{"compound": "TeI4 (tellurium tetraiodide)", "space_group": "I4_1/amd", "method": "r²SCAN+rVV10", "average volume per atom [A^3/atom]": 42.1}
{"compound": "CdI2-type magnesium iodide", "space_group": "P-3m1", "method": "PBE+D3", "average volume per atom [A^3/atom]": 33.5, "experiment": "volume 34.18 Å³/atom (150 K, diffraction)"}
{"compound": "CaAl4O7 (calcium dialuminate)", "space_group": "C2/c", "method": "r²SCANh", "average volume per atom [A^3/atom]": 12.3, "experiment": "volume 12.42 Å³/atom (295 K, diffraction)"}
{"compound": "α-Ti", "space_group": "P63/mmc", "method": "r²SCAN, at 300 K with vibrations", "average volume per atom [A^3/atom]": 17.4, "experiment": "volume 17.64 Å³/atom (diffraction)"}
{"compound": "GaPd2", "space_group": "Pnma", "method": "RPBE", "average volume per atom [A^3/atom]": 15.4, "experiment": "volume 14.43 Å³/atom (295 K, diffraction)"}
{"compound": "BiCdClO2", "space_group": "P2_1/m", "method": "vdW-DF3-opt2", "average volume per atom [A^3/atom]": 19.0, "experiment": "volume 18.65 Å³/atom (293 K, diffraction)"}
{"compound": "C1b MnPtSn", "method": "PBE+D3", "average volume per atom [A^3/atom]": 19.4, "experiment": "volume 20.48 Å³/atom (diffraction)"}
{"compound": "millerite (nickel(II) sulfide)", "space_group": "R3m", "method": "AM05", "average volume per atom [A^3/atom]": 13.2, "experiment": "volume 13.96 Å³/atom (diffraction)"}